DFT-r2SCAN run on Hf6NiSn2 [P-62m] finished: volume = 21 Å³ per atom
DFT-r2SCAN run on Li4OsH6 [R-3c] finished: volume = 9 Å³ per atom
r²SCAN+rVV10 run on ullmannite-type IrSbS finished: volume = 18 Å³ per atom [observed: IrSbS (Pca21): volume 18.23 Å³/atom (diffraction)]
r²SCAN+rVV10 run on A15 Zr3Au [Pm-3n] finished: volume = 21 Å³ per atom [observed: volume 20.64 Å³/atom (diffraction)]